First-principles data

Ga₂Al₂SbP₃ [P3m1]
functional: PET-OMAD-S (machine-learned potential)
formation energy per atom: -0.32 eV atom⁻¹

Zr₃MoC₄ [C2/m]
functional: SCAN
remark: doubtful: it includes the strain energy of another functional's geometry
formation energy per atom: -0.75 eV atom⁻¹

SnSi₃O₈ [C2]
functional: PBE+D3
remark: doubtful: it includes the strain energy of another functional's geometry
formation energy per atom: -2.46 eV atom⁻¹

Ta2O5 [Cmmm]
functional: DFT-PBE
remark: doubtful: it includes the strain energy of another functional's geometry
formation energy per atom: -2.83 eV atom⁻¹
experiment: Ta2O5 (phase not stated): formation enthalpy = -2100 kJ/mol (298 K)

GaAl4Sb5 [R3m]
functional: PET-MAD-S 1.6+D3(BJ) (machine-learned potential)
formation energy per atom: -0.22 eV atom⁻¹

Fe₃Pt₄Ni₅ [Pmmm]
functional: MACE-MPA-0 (machine-learned potential)
formation energy per atom: -0.18 eV atom⁻¹

InGa₃Te₄ [I4̄2m]
functional: DFT-PBEsol
formation energy per atom: -0.19 eV atom⁻¹

Mo₃ReS₈ [Pmm2]
functional: DFT (LDA)
remark: doubtful: it includes the strain energy of another functional's geometry
formation energy per atom: -0.93 eV atom⁻¹

Hg₂ZnS₂Se [P3m1]
functional: PBEsol+D3(BJ)
remark: doubtful: it includes the strain energy of another functional's geometry
formation energy per atom: -0.33 eV atom⁻¹

B20 AlPt [P2₁3]
functional: revPBE
remark: doubtful: it includes the strain energy of another functional's geometry
formation energy per atom: -1.00 eV atom⁻¹
experiment: formation enthalpy = -199.9 kJ/mol (quoted from the de Boer and Pretorius compilations)

CdSiCTe [R3m]
functional: DFT-PBEsol
formation energy per atom: 0.64 eV atom⁻¹

Ge₂P₂Te [P3̄m1]
functional: DFT (LDA)
formation energy per atom: 0.10 eV atom⁻¹

SnPt₄Se₁₀ [C2/m], two-dimensional crystal, 1L
functional: PET-MAD-S 1.6 (machine-learned potential)
remark: doubtful: it includes the strain energy of another functional's geometry
formation energy per atom: -0.43 eV atom⁻¹

FeNi2 [P2/m]
functional: optB88-vdW
remark: doubtful: it includes the strain energy of another functional's geometry
formation energy per atom: -0.04 eV atom⁻¹

3R-molybdenum(IV) selenide
functional: PBE+D3(BJ)
formation energy per atom: -0.68 eV atom⁻¹
experiment: MoSe2 (P63/mmc): formation enthalpy = -234.4 kJ/mol (298 K, fluorine combustion calorimetry)

Ga₂Te₂S [Cc]
functional: DFT (LDA)
remark: doubtful: it includes the strain energy of another functional's geometry
formation energy per atom: -0.37 eV atom⁻¹